cubic GaP; GW (G0W0@PBE); calculated band gap: 2.11 eV [experiment: band gap = 2.35 eV (an indirect gap, at 1.3 K)]
ZrCuSn2 (space group P4/nmm); r2SCAN; calculated band gap: 0.00 eV